Computed values

According to r²SCAN+rVV10, C5H18Cl3N5O3RuS (P21) has a volume per atom of 10.2 Å³/atom. As measured, it has a volume of 10.47 Å³/atom (100 K, diffraction).

At the r2SCAN meta-GGA level, monoclinic Pu2CaK3O6 (C2/m) shows a volume per atom of 16.7 Å³/atom.

At the r2SCAN meta-GGA level, orthorhombic TiMgYS4 (Imma) shows a volume per atom of 22.3 Å³/atom.

At the r²SCAN+rVV10 level, NbF5 (Pnma) shows a volume per atom of 15.1 Å³/atom. When NbF5 (C2/m) is measured, the volume is 14.72 Å³/atom (diffraction).

According to r²SCAN+rVV10, monoclinic C4H7N3O2 (P2_1/c) has a volume per atom of 8.3 Å³/atom. When it is measured, the volume is 8.75 Å³/atom (100 K, diffraction).

According to r2SCAN meta-GGA, tetragonal NiMoTi4 (P4/mmm) has a volume per atom of 15.3 Å³/atom.

According to r2SCAN meta-GGA, monoclinic Ga3AgY3 (C2/m) has a volume per atom of 22.7 Å³/atom.

At the r2SCAN meta-GGA level, CsPuBS4 (P-1) shows a volume per atom of 24.8 Å³/atom.